DFT results

When tetragonal WV3 in P4/mmm is calculated with LDA, the calculated band gap Eg is 0.00 eV.

We ran optB88-vdW on rhombohedral titanium nitride bromide in R-3m (uniaxially strained by -3% along [11-20]) and found that its V/N is 16.3 Å3/atom. Experiment gives unstrained TiNBr (Pmmn) a volume of 18.26 Å³/atom (diffraction).

When orthorhombic ordered Ga0.25In0.75Sb0.75As0.25 in Pmm2 is calculated with PBEsol, the θD from the mean sound velocity is 210.7 K.

We ran SCAN on tetragonal InCuNi2 in I4/mmm and found that its V/N is 12.7 Å3/atom.

We ran r2SCAN on rhombohedral ordered Cd0.2Zn0.8Se0.8Te0.2 in R3m (under biaxial strain of +1.6% in the (11-20) plane) and found that its energy relative to the unstrained structure is 4.297 meV per atom and its mean in-plane normal stress in the tension-positive convention is 1.704 GPa.

We ran SCAN on orthorhombic ordered Ta0.5Nb0.5N in Pmma and found that its density of electronic states g(E) within roughly 0.2 eV on either side of the Fermi level is 0.176 states/eV per atom.

When cubic TlRuSr2O6 in Fm-3m is calculated with SCAN+rVV10 (remark: not the ground state), the harmonic mean of the directional hole effective masses is 1.842 m_0 and the maximum local spin moment is 2.043 Bohr magnetons.

When tetragonal ordered In0.8Al0.2Sb in I-4 is calculated with LDA, the V/N is 32.6 Å3/atom.

We ran PBEsol on HSE06 bands + spin-orbit coupling on cubic aluminium nitride in Fm-3m (under biaxial strain of -0.5% in the (111) plane) and found that its electron mobility averaged over all directions at room temperature is 785.5 cm2/V·s, its average electron mobility μe parallel to the strain plane at room temperature is 727.0 cm2/V·s, its electron mobility perpendicular to the strained plane at room temperature is 902.2 cm2/V·s, its directionally averaged hole mobility at room temperature is 91.19 cm2/V·s, its 300 K average hole mobility in the plane of the applied strain is 117.2 cm2/V·s and its μh (300 K, perpendicular to the strained plane) is 39.20 cm2/V·s. In experiments on unstrained AlN (P63mc), the electron mobility is 426 cm²/(V s) and the hole mobility is 14 cm²/(V s) (298 K).

We ran HSE06 on rhombohedral ScNa2O6Cl in R-3 and found that its V/N is 9.9 Å3/atom.

We ran r2SCAN+D3(BJ) on orthorhombic AgNCO in Cmcm (under biaxial strain of +0.8% in the (010) plane) (remark: without LO-TO splitting) and found that its ω_max(Γ) is 2178 1/cm.

When tetragonal Ga6AuLa in P4/mmm (under biaxial strain of +2% in the (100) plane) is calculated with PET-OMat-S (machine-learned potential), the lowest Γ-point phonon frequency excluding acoustic modes (imaginary reported as negative) is 46.95 1/cm.

We ran MN12-L on tetragonal Tl4H3F in I4/mmm and found that its density of electronic states g(E) within roughly 0.2 eV on either side of the Fermi level is 0.157 states/eV per atom.

We ran PET-MAD-S 1.6 (machine-learned potential) on cubic Li7P in Fm-3m and found that its Hill-averaged shear modulus GH is 13.52 GPa, its Young's modulus (Voigt–Reuss–Hill average) is 34.80 GPa, its elastic stiffness coefficient c11 is 36.60 GPa, its elastic stiffness coefficient c12 is 22.58 GPa, its elastic stiffness coefficient c44 is 20.93 GPa and its VRH Poisson's ratio is 0.287.

When trigonal ordered Mg0.25Zn0.75S0.75Se0.25 in P3m1 is calculated with PBEsol, the V/N is 20.8 Å3/atom.

We ran LDA on tetragonal AgCa2Sr in P4mm and found that its density of electronic states g(E) within roughly 0.2 eV on either side of the Fermi level is 0.922 states/eV per atom and its average electron speed at the Fermi level is 3.286 10⁵ m/s.